First-principles data

Within MACE-MPA-0 (machine-learned potential), TiCrH (space group Amm2, orthorhombic) is found to have an average volume per atom of 9.9 Å³/atom.

In$_6$Te$_2$Se$_3$S (space group Cm, monoclinic) was studied in MACE-MPA-0+D3(BJ) (machine-learned potential), where its average volume per atom equals 31.4 Å³/atom.

As measured, TaO2 (I41/a) has a volume of 11.31 Å³/atom (diffraction). Within MACE-MPA-0 (machine-learned potential), TaO$_2$ (space group I4$_1$/amd, tetragonal) is found to have an average volume per atom of 12.3 Å³/atom.

HfTi2Ta2NbN6 (space group Pmm2) was studied in DFT (PBE), where its average volume per atom equals 10.6 Å³/atom.

Experiment gives Na2Te (Fm-3m) a volume of 32.42 Å³/atom (diffraction). antifluorite Na$_2$Te was studied in DFT (PBEsol), where its average volume per atom equals 31.6 Å³/atom.

When VO2 (P42/mnm) is measured, the volume is 9.77 Å³/atom (diffraction). Within DFT (PBEsol), rutile VO2 (space group P42/mnm) is found to have an average volume per atom of 9.6 Å³/atom.

Pb$_2$SeTe (space group P$\bar{1}$, triclinic) was studied in DFT (PBEsol) (remark: doubtful: it relaxed to a cell whose proportions differ from the given one's by over 8%), where its average volume per atom equals 30.8 Å³/atom.

Within DFT (r2SCAN), BaSrZrSnO$_6$ (space group I$\bar{4}$, tetragonal) is found to have an average volume per atom of 14.1 Å³/atom.

Within DFT (PBEsol), Pt$_2$BiP$_3$ (space group P2$_1$, monoclinic) is found to have an average volume per atom of 17.7 Å³/atom.

BaPbZr2O6 (space group P4/mmm) was studied in DFT (PBEsol), where its average volume per atom equals 14.4 Å³/atom.

Within DFT (LDA), GeSb$_2$SeTe$_3$ (space group R3m, rhombohedral) is found to have an average volume per atom of 28.6 Å³/atom.

BiSbSe$_2$Te (space group R3m, rhombohedral) was studied in PET-OMat-S+D3(BJ) (machine-learned potential), where its average volume per atom equals 29.1 Å³/atom.

Within DFT (PBE), CuAs$_2$ (space group Pnnm, orthorhombic) is found to have an average volume per atom of 18.4 Å³/atom.

Within MACE-MPA-0 (machine-learned potential), Mg$_3$ZnO$_4$ (space group Pm, monoclinic) is found to have an average volume per atom of 12.2 Å³/atom.

InGa$_2$Al$_3$As$_6$ (space group Cm, monoclinic) was studied in DFT (PBEsol), where its average volume per atom equals 23.6 Å³/atom.

In the lab, AgPS3 (C2/m) shows a volume of 21.13 Å³/atom (diffraction). AgPS$_3$ (space group C2/m, monoclinic) was studied in DFT (PBE), where its average volume per atom equals 25.2 Å³/atom.